DFT results

Q: What does HSE06+D3(BJ) give for BiPO2F6 in P-1 (in the SbPO2F6 lattice) (remark: without LO-TO splitting)?
A: The ω_max(Γ) is 1218 cm⁻¹.

Q: What does MACE-MPA-0 (machine-learned potential) give for Na2PdO2 in Cmc21 (remark: without LO-TO splitting)?
A: The ω_max(Γ) is 476 cm⁻¹.

Task: estimate the r²SCAN result for stannite-type CZGS (remark: without LO-TO splitting).
Answer: ω_max(Γ) 372 cm⁻¹

Q: What does r²SCAN give for Cd2SnSiBi4 in I-42m (remark: without LO-TO splitting)?
A: The ω_max(Γ) is 296 cm⁻¹.

Q: What does r²SCAN give for MgHfPd2 in Fm-3m (remark: without LO-TO splitting)?
A: The ω_max(Γ) is 264 cm⁻¹.

Q: What does r²SCAN give for Mg3Au2Cu in Cmmm (in the Mg3Ir2Cu lattice) (remark: without LO-TO splitting)?
A: The ω_max(Γ) is 352 cm⁻¹.

Task: estimate the GGA-PBEsol result for Pb2Ti3O8 in C2/m (+1.5% biaxial strain parallel to (010), zero out-of-plane strain) (remark: without LO-TO splitting).
Answer: ω_max(Γ) 652 cm⁻¹

Task: estimate the HSE06 result for YRh2NiB in P4/mmm (remark: without LO-TO splitting).
Answer: ω_max(Γ) 501 cm⁻¹

Q: What does GGA-PBEsol give for SrMgAgSn2 in I-4m2 (uniaxial ε_[001] = +3%, ε⊥ = 0) (remark: without LO-TO splitting)?
A: The ω_max(Γ) is 225 cm⁻¹.

Task: estimate the GGA-PBEsol result for Ta2Nb3HfC6 in P3m1 (remark: without LO-TO splitting).
Answer: ω_max(Γ) 685 cm⁻¹

Task: estimate the r²SCAN result for RbLiZnS2 in C2/c (+1.5% biaxial strain in the (100) plane) (remark: without LO-TO splitting).
Answer: ω_max(Γ) 361 cm⁻¹

Task: estimate the r²SCAN result for Sr4SbPBr2 in I-4m2 (under 2 GPa) (remark: without LO-TO splitting).
Answer: ω_max(Γ) 264 cm⁻¹

Q: What does HSE06 give for ScIrGa2 in Cmcm (under 1.5 GPa) (remark: without LO-TO splitting)?
A: The ω_max(Γ) is 235 cm⁻¹.

Task: estimate the MACE-MPA-0 (machine-learned potential) result for Sr2Li2CoO2S2 in I4/mmm (+0.75% uniaxial strain along [001]) (remark: doubtful: it relaxed to a cell whose proportions differ from the given one's by over 8%; without LO-TO splitting).
Answer: ω_max(Γ) 486 cm⁻¹

Task: estimate the GGA-PBEsol result for RuPd2NiGe2 in P-4m2 (remark: without LO-TO splitting).
Answer: ω_max(Γ) 286 cm⁻¹

Task: estimate the PET-OMAD-S (machine-learned potential) result for CsPOBrCl3 in P1 (remark: without LO-TO splitting).
Answer: ω_max(Γ) 1180 cm⁻¹

Q: What does GGA-PBEsol give for 4H-SiC in P63mc (remark: without LO-TO splitting)?
A: The ω_max(Γ) is 908 cm⁻¹.
As measured, SiC (3-layer polytype, F-43m) has a highest zone-centre phonon of 795 cm⁻¹ (Raman).

Task: estimate the GGA-PBEsol result for Cd4S3Se in I4/mmm (under uniaxial strain of +1% in the [100] direction) (remark: without LO-TO splitting).
Answer: ω_max(Γ) 249 cm⁻¹

Q: What does GGA-PBEsol give for CsRbLi2Te2 in P4mm (in the CsKLi2Te2 lattice) (remark: without LO-TO splitting)?
A: The ω_max(Γ) is 322 cm⁻¹.

Q: What does PET-OMat-S (machine-learned potential) give for SrCaGe in F-43m (remark: without LO-TO splitting)?
A: The ω_max(Γ) is 152 cm⁻¹.

Task: estimate the GGA-PBEsol result for Ca5NbO6 in C2/m (remark: without LO-TO splitting).
Answer: ω_max(Γ) 434 cm⁻¹

Task: estimate the r²SCAN result for RbLiCdO2 in C2/m (+3% biaxial strain parallel to (001), zero out-of-plane strain) (remark: without LO-TO splitting).
Answer: ω_max(Γ) 479 cm⁻¹

Task: estimate the r²SCAN result for stannite-type CuMn2InSe4 in I-42m (-1.5% biaxial strain in the (001) plane) (remark: without LO-TO splitting).
Answer: ω_max(Γ) 231 cm⁻¹

Q: What does PET-OMat-S (machine-learned potential) give for Ti3PtZn2 in P-3m1 (remark: without LO-TO splitting)?
A: The ω_max(Γ) is 262 cm⁻¹.

Q: What does r²SCAN give for HfMoSi2C4 in P3m1 (remark: without LO-TO splitting)?
A: The ω_max(Γ) is 891 cm⁻¹.

Task: estimate the r²SCAN result for SrBiBS4 in C2/m (+1.2% biaxial strain in the (100) plane) (remark: without LO-TO splitting).
Answer: ω_max(Γ) 897 cm⁻¹

Task: estimate the GGA-PBEsol result for CdWN2 in P63mc (remark: without LO-TO splitting).
Answer: ω_max(Γ) 733 cm⁻¹

Task: estimate the PET-OMat-S (machine-learned potential) result for Ir2CuAgAl4 in C222 (remark: without LO-TO splitting).
Answer: ω_max(Γ) 461 cm⁻¹

Task: estimate the r²SCAN result for LiGaSeS in I212121 (remark: without LO-TO splitting).
Answer: ω_max(Γ) 361 cm⁻¹

Q: What does r²SCAN give for NaRuF6 in R-3 (remark: without LO-TO splitting)?
A: The ω_max(Γ) is 660 cm⁻¹.

Task: estimate the SevenNet-0 (machine-learned potential) result for chalcopyrite magnesium germanium phosphide (+1% equibiaxial strain in (100)) (remark: without LO-TO splitting).
Answer: ω_max(Γ) 329 cm⁻¹

Q: What does r²SCAN give for Li2AcAlSe3S in Cm (remark: without LO-TO splitting)?
A: The ω_max(Γ) is 432 cm⁻¹.